First-principles data

Q: What does HSE06 give for defect stannite HgIn$_2$Te$_4$?
A: The calculated energy gap is 1.21 eV.
Experiment gives it a band gap of 0.9 eV (defect stannite, single crystal, 300 K, direct, E perpendicular to c, electroreflectance).

Task: estimate the BLYP result for La3LuSe6 in Pnnm.
Answer: calculated energy gap 0.77 eV
As measured, it has a band gap of 1.26 eV (powder, diffuse reflectance).

Task: estimate the an optimally tuned hybrid with spin-orbit coupling result for K3Nb2AsSe11 in Cc (on the r2SCAN+rVV10 structure).
Answer: calculated energy gap 2.17 eV

Q: What does LAK give for Cu3N in Pm-3m (on the r2SCAN structure)?
A: The calculated energy gap is 0.38 eV.
Experimentally, it has an optical gap of 1.92 eV (anti-ReO3, UV-vis absorption).

Task: estimate the PBE+D3 result for hexagonal LaBr3 in P63/m.
Answer: calculated energy gap 3.09 eV
In experiments on LaBr3 (P63/m), the optical gap is 5.4 eV (10 K, synchrotron luminescence excitation spectra).

Q: What does HSE06 give for rubidium chlorate in R3m?
A: The calculated energy gap is 7.19 eV.

Q: What does G₀W₀@r2SCAN give for Cs$_2$Ge$_3$Te$_8$Zn in P2$_1$2$_1$2$_1$ (lattice parameters and atomic positions from r2SCAN+rVV10)?
A: The calculated energy gap is 1.40 eV.
In experiments on it, the band gap is 1.07 eV (orthorhombic).

Q: What does HSE06 give for Na2Ga2GeS6 in Fdd2?
A: The calculated energy gap is 3.86 eV.
Experiment gives Na2Ga2GeS6 (Fdd2) a band gap of 3.1 eV (orthorhombic).

Task: estimate the r2SCAN0 result for cerium(III) phosphate in P2$_1$/c.
Answer: calculated energy gap 6.00 eV

Task: estimate the LDA result for TlTiO(PO4) in Pna21.
Answer: calculated energy gap 2.71 eV

Q: What does G₀W₀@r2SCAN give for CaTa4O11 in P6322 (on the r2SCAN structure)?
A: The calculated energy gap is 5.47 eV.
When CaTa4O11 (P6322) is measured, the band gap is 4.4 eV (powder).

Q: What does BLYP give for Ba3P3O10Cl in Pca21?
A: The calculated energy gap is 5.15 eV.

Task: estimate the r²SCAN result for orthorhombic samarium aluminate (remark: 4f levels left out).
Answer: calculated energy gap 5.11 eV

Task: estimate the r2SCAN with spin-orbit coupling result for KSb in P2$_1$/c (lattice parameters and atomic positions from r2SCAN+rVV10).
Answer: calculated energy gap 0.93 eV
Experiment gives it a band gap of 0.9 eV.

Q: What does vdW-DF-cx give for B2 cesium bromide?
A: The calculated energy gap is 4.60 eV.
Measurements on it find a band gap of 7.3 eV.

Q: What does evGW0 give for magnesium silicide in Fm-3m (structure relaxed at the r²SCAN level)?
A: The calculated energy gap is 0.81 eV.
Measurements on it find a band gap of 0.77 eV (antifluorite, 0 K).